Computed values

r2SCAN+rVV10 predicts that CsCdAuS₂ (Cmme) has an average volume per atom of 27.6 Å³ per atom. As measured, CsCdAuS2 (Cmme) has a volume of 27.93 Å³/atom (diffraction). SCAN gives chalcopyrite CuGaS2 (I-42d) an enthalpy of formation of -0.68 eV per atom. optB86b-vdW gives MgCr₂O₄ (Fd3̄m) an enthalpy of formation of -2.39 eV per atom. Measurements on it find a formation enthalpy of -1784.1 kJ/mol (298 K). revPBE+D3 gives wolframite-type MgWO₄ an ε_s of 13.9. When MgWO4 (P2/c) is measured, the static permittivity is 18 (298 K, eps11 component, 5-500 kHz).